crystal, space group, system, method, remark, calculated band gap [eV], expt.
K2SeBr6, Fm-3m, -1% uniaxial strain along [111], PBE+D3, -, 1.6, -
ZrOS, "F-43m, no. 216", in the unit cell of CeOS, DFT (PBE), -, 1.1, -
TaNbO5, "Pmn2_1, no. 31", "biaxial ε∥ = +3%, (001) plane", DFT (PBE), -, 2.3, -
ordered W0.5Mo0.5Se0.5S0.5Te, "P3m1, no. 156", "biaxial ε∥ = +3%, (0001) plane", DFT (PBE), -, 0.0, -
ordered W0.5Mo0.5S2, "P-6m2, no. 187", -, r2SCAN meta-GGA, -, 0.9, "W0.5Mo0.5S2 (alloy, P63/mmc): band gap = 1.4 eV (photoluminescence at ambient conditions)"
La2AsF2Cl, "P4mm, no. 99", -, DFT (PBE), -, 0.3, -
WMo2Si6, "C222, no. 21", "uniaxial strain ∥ [100]: +2%, transverse dimensions constant", HSE06 hybrid DFT, "doubtful: the step to a band edge, which was taken from another method's bands, may not hold here", 0.4, -
MgGaAlSe4, "I-4, no. 82", at a pressure of 2 GPa, HSE06 hybrid DFT, -, 3.5, -
YInGa2Al2P6, "Cm, no. 8", "biaxial ε∥ = -1.6%, (010) plane", HSE06@PBE, -, 2.0, -
Hf2GeNbO8, "Pmm2, no. 25", -, r2SCAN meta-GGA, -, 0.0, -
Cu15Al4, "P4/mmm, no. 123", "biaxial ε∥ = +4.5%, (001) plane", PBE+D3(BJ), -, 0.0, -
Cs2AgInCl6 double perovskite, Fm-3m, -, DFT (PBEsol), -, 0.8, -